Simulation summary

molybdenum tungsten oxide (Mo3WO12) (Cm), under biaxial strain of +1% in the (001) plane | SOGGA11 (remark: doubtful) | m_e*: 1.08 m_0
Rb2Si3Te5 (C2/m) | HISS | cell volume per atom: 34.9 Å3/atom
V-Cr-Ru compound V2CrRu9 (P4/mmm) | PBEsol | elastic modulus C33: 456.0 GPa | elastic modulus C44: 213.4 GPa | Hill-averaged Poisson ratio: 0.277 | polycrystalline P-wave velocity: 6.885 km s⁻¹ | v_t (polycrystal): 3.827 km s⁻¹ | Debye temperature from elastic wave velocities: 537.4 K
gamma-iron disilicide, under biaxial strain of +0.5% in the (111) plane | MS2 | DOS near E_F (about ±0.2 eV): 0.888 states/eV per atom | Fermi-surface average of v_F: 4.102 10⁵ m/s
t-zirconium oxide, shear strain of +1.5% between the [001] and [110] directions | PBEsol (remark: doubtful) | direction-averaged hole mass m_h (harmonic mean): 1.550 m_0
Co-Cd-In compound Co4CdIn3 (P4/mmm), with the lattice vectors of Co4ZnIn3 | PET-OMat-S (machine-learned potential) | bulk modulus B_0: 165 GPa
C4H3N3 (Pc) | HSE06+D3 (remark: doubtful) | m_e*: 2.77 m_0
CsUO3Br (P2_1/m) | HSE06 | calculated bandgap energy: 3.63 eV
HfZrSeS5 (Pm) | r2SCAN+D3(BJ) | direction-averaged hole mass m_h (harmonic mean): 0.676 m_0 | polycrystalline shear modulus in the Voigt-Reuss-Hill approximation: 24.28 GPa | modulus of elasticity (Hill average): 61.19 GPa | Hill-averaged Poisson ratio: 0.260
palladium silver selenide (Pd5Ag2Se) (I4mm), with the lattice vectors of Pd5Ag2Te | PBEsol | DOS near E_F (about ±0.2 eV): 0.541 states/eV per atom | polycrystalline shear modulus in the Voigt-Reuss-Hill approximation: 22.65 GPa | modulus of elasticity (Hill average): 64.05 GPa | elastic modulus C11: 129.0 GPa | elastic modulus C12: 123.2 GPa | elastic modulus C13: 109.7 GPa
titanium niobium molybdenum sulfide (TiNbMo2S8) (P-6m2), with the lattice vectors of ZrNbMo2S8 | GFN1-xTB (tight binding) | DOS near E_F (about ±0.4 eV): 0.394 states/eV per atom
C18H10Cl2N2O4 (P2_1/c), at 1.5 GPa | r2SCAN+D3(BJ) | cell volume per atom: 9.2 Å3/atom [measured: C18H10Cl2N2O4 (P21/c) at ambient pressure: volume 10.73 Å³/atom (305 K, diffraction)]